formula; symmetry; case; functional; remark; result; measured
Rb2LiIrBr6; P-3m1; +2.4% biaxial strain in the (11-20) plane; GGA-PBEsol; -; low-frequency dielectric constant 8.5; -
Ca2PdRh; No. 225; on the lattice of Ca2PdAu; HSE; -; average DOS within approximately ±0.2 eV of the Fermi level 0.314 states/eV per atom; -
VTiSiC3; No. 156; -; GGA-PBEsol; -; "C33 363.8 GPa; C44 15.28 GPa; Poisson's ratio (Hill) 0.384"; -
ZrRuAuZn; No. 47; on the lattice of ZrRuRhZn; rev-vdW-DF2; -; "average DOS within approximately ±0.2 eV of the Fermi level 0.747 states/eV per atom; mean magnitude of the group velocity on the Fermi surface 3.310 10⁵ m/s"; -
Mn2Pb3Se2Te3; No. 160; -; HSE; not the ground state; net spin moment 1.00 μB/atom; -
ordered Mg0.5Zn0.5O; No. 115; -1.5% biaxial strain in the (001) plane; LDA; -; theoretical E_gap 1.87 eV; Mg0.5Zn0.5O (alloy, P63mc): band gap 4.5 eV (film)
K4SiCN4; No. 12; -; r²SCAN; -; "theoretical density 2.097 g/cm3; mean distance to the closest neighbouring atom 1.953 Å; a-axis length 12.12 Å; b lattice parameter 5.774 Å; unit cell dimension c 5.752 Å; conventional unit cell angle β 96.53 °"; -
SrNb2Ir2; No. 139; -; HSE; without LO-TO splitting; top zone-centre optical mode 249 1/cm; -